r2SCAN+U run on double perovskite FeMn2O6Sb finished: net spin moment = 0.00 Bohr magnetons per atom [experiment: FeMn2O6Sb (ilmenite-type, Fe/Sb disordered, R-3): saturation moment per atom 0.435 μB (ceramic, 10 K, SQUID magnetometry)]
a search for hops corrected in HSE06 (with a learned potential, which alone relaxed some or all structures) run on Ba3MnNb2O9 (space group P-3m1) finished: lowest barrier to long-range interstitial H migration with the HSE06 hybrid functional = 0.567 eV
r2SCAN run on Al2O7Si2 (space group C2/c), (11-1) facet finished: E_ads(NH3) on a metal or metalloid ion = -1.49 eV
r2SCAN run on SiZr3 (space group P42/n) (remark: −3.30 eV on another face) finished: r2SCAN-calculated fluorine adsorption energy ΔE_F = -3.031 eV
r2SCAN+D4 run on TmBiTe3 (space group R3m) (remark: 4f moments left out) finished: net spin moment = 0.00 Bohr magnetons per atom
r2SCAN+DMFT at 600 K with U = 8.1 eV and a fixed double counting run on CoO3Sr (space group C2/m), u: 8.1, double counting: fixed, kelvin: 600 finished: relative DMFT spectral weight of the magnetic ions at the poorer gap edge (taken as 0 for no gap or a gap set by a wide band) = 0.00 %
r2SCAN run on SbSc2Sn (space group Cmcm) finished: heat of formation = -0.89 eV per atom
a hydrogen-like model (on r2SCAN+rVV10's band mass) run on Bi2OS2 (space group P4/nmm), Na interstitial (remark: a hydrogen-like estimate) finished: donor CTL below the CB minimum = 0.00 eV, distance of the deepest charge transition level from the closer band edge = 0.00 eV
r2SCAN run on AlCu3Ti (space group R-3m) finished: density ρ = 6.68 g/cm³, decomposition energy ΔEd (compound minus competing phases) = 111 meV per atom, atomisation energy per atom = 4.15 eV per atom, N(EF) = 0.48 per eV per atom
HSE06 with spin-orbit coupling where it matters, averaged at 300 K, over all directions run on PrInS2 (space group R-3m) (remark: without spin-orbit coupling) finished: average effective mass of holes with the HSE06 hybrid functional = 0.29 m_0
HSE06 run on InGa2AlO6 (space group C2/m) finished: theoretical band gap Eg = 4.09 eV
r2SCAN+U run on Gd2O9W2 (space group P21/c) (remark: the magnetic order is undecided) finished: net spin moment = 0.00 Bohr magnetons per atom
r2SCAN+rVV10 run on Al3CHf5 (space group P63/mcm) finished: elongation of the crystal's equilibrium form = 1.07, equilibrium crystal shape (ECS) flatness = 1, area fraction of the dominant facet family in the Wulff shape = 31 %, weighted surface energy of the Wulff shape = 2.21 J/m², formation energy E_f of 5 nm NPs = -0.223 eV per atom, Wadell sphericity of the Wulff polyhedron = 0.97
r2SCAN run on AlO7SbSr3 (space group I4mm) finished: V/N = 13.1 A^3/atom
r2SCAN+rVV10 run on Na2S3Zr (space group C2/m) finished: theoretical lowest direct bandgap = 2.25 eV
r2SCAN run on CoGeTh (space group P4/nmm), no spin finished: heat of formation = -0.49 eV per atom
r2SCAN, against HSE06's band edges run on O16Sr2Zr7 (space group R-3), F interstitial finished: donor CTL below the CB minimum = 3.92 eV, acceptor ionisation energy (EA − EV) = 1.75 eV, distance of the deepest charge transition level from the closer band edge = 1.75 eV
r2SCAN+rVV10 run on F5MgSb (space group C2/c), (010) facet finished: surface energy = 0.36 J/m²
r2SCAN+rVV10 run on AlAu2GaSe4 (space group I-4) finished: density ρ = 6.97 g/cm³, decomposition energy ΔEd (compound minus competing phases) = 112 meV per atom, atomisation energy per atom = 3.59 eV per atom
PBEsol run on MoZn7 (space group Fm-3m), (110) facet finished: surface energy = 1.48 J/m²
HSE06+D3 run on Br32Ga8Ge3Zr (space group C2/m) finished: density ρ = 4.14 g/cm³, decomposition energy ΔEd (compound minus competing phases) = 60 meV per atom
r2SCAN run on CuLiPd (space group P3m1), (01-11) facet finished: surface energy = 1.16 J/m²
r2SCANh run on Ag8Cd15Ga8SnS32 (space group P1) finished: V/N = 23.6 A^3/atom
r2SCAN+rVV10 run on Ba5Cd2O2Sb4 (space group C2/m) finished: density ρ = 6.18 g/cm³, decomposition energy ΔEd (compound minus competing phases) = -22 meV per atom, atomisation energy per atom = 3.90 eV per atom
r2SCAN run on TiV8W3 (space group P3m1) finished: V/N = 14.2 A^3/atom
r2SCAN run on Ag3Bi2Cs2 (space group R-3m) finished: V/N = 46.3 A^3/atom
r2SCAN run on Ba2S4Th (space group I-42d) finished: net spin moment = 0.00 Bohr magnetons per atom
r2SCAN run on P6Pb2Pd21 (space group Fm-3m) finished: net spin moment = 0.00 Bohr magnetons per atom
r2SCAN+rVV10 run on SrTh2As3 (space group Immm) finished: shear elastic modulus = 49 GPa, E-modulus = 122 GPa
HSE06 run on AgAsS2 (space group R-3) finished: HSE06 hole complexity factor = 4.6, mh* in the lightest direction (HSE06) = 1.78 m_0, HSE06 hole effective mass along the heaviest direction = 1.89 m_0, minimum vertical separation between the two highest valence bands near the VBM (HSE06) = 0.01 eV, assured hole Fermi surface complexity factor (HSE06) = 4.6, assured HSE06 hole DOS effective mass = 5.08 m_0
vdW-DF-cx run on 1T-RhTe2 (space group P-3m1) finished: density ρ = 8.40 g/cm³, decomposition energy ΔEd (compound minus competing phases) = 28 meV per atom, N(EF) = 0.54 per eV per atom [experiment: density 8.26 g/cm³ (X-ray density)]
the study of adsorption in HSE06+D4 (starting from r2SCAN's structures) run on PSeTh (space group P4/nmm), (001) facet finished: E_ads(H) from HSE06+D4 = 1.18 eV